Simulation summary

crystal  space group  system  functional  remark  static dielectric constant  experiment
Sr5Bi2OTe  P4/mmm  -  DFT-PBEsol  doubtful  27.1  -
CuGaSiTe4  I-4  -  DFT-PBEsol  doubtful  14.4  -
argutite (GeO2)  -  +1% uniaxial strain parallel to [100]  DFT-PBEsol  -  14.1  unstrained GeO2 (P42/mnm): static permittivity 14.5 (single crystal, in the basal plane, infrared reflectance)
21H-SiC  -  +1.5% (0001) biaxial strain  DFT (r2SCAN)  -  10.1  unstrained SiC (phase not stated): static permittivity 10 (at high frequency)
zinc blende AlAs  -  biaxially strained by -3% in the (001) plane, cell otherwise fixed  DFT-PBEsol  -  11.0  unstrained AlAs (zincblende, F-43m): static permittivity 10.06
rhombohedral BaTiO3  -  -  DFT (r2SCAN)  doubtful: two programs disagree under PBEsol  38.6  static permittivity 500 (trigonal, 173 to 203 K, approximate, below 1e8 Hz)
MgScAlHfO6  R3  -  DFT-PBEsol  -  15.5  -
InGaAlN3  P3m1, #156  -  DFT-PBEsol  doubtful  11.5  -
KInI3  R3, #146  -  DFT-PBEsol  doubtful  16.9  -
CsHBr2  I4/mcm, #140  -  DFT-PBEsol  -  7.0  -
ZnSiO3  Ibam  +1% uniaxial strain along [001]  DFT (r2SCAN)  -  5.4  -
HfZr2TiO8  C222, #21  -1.5% (010) biaxial strain  DFT-PBEsol  -  18.4  -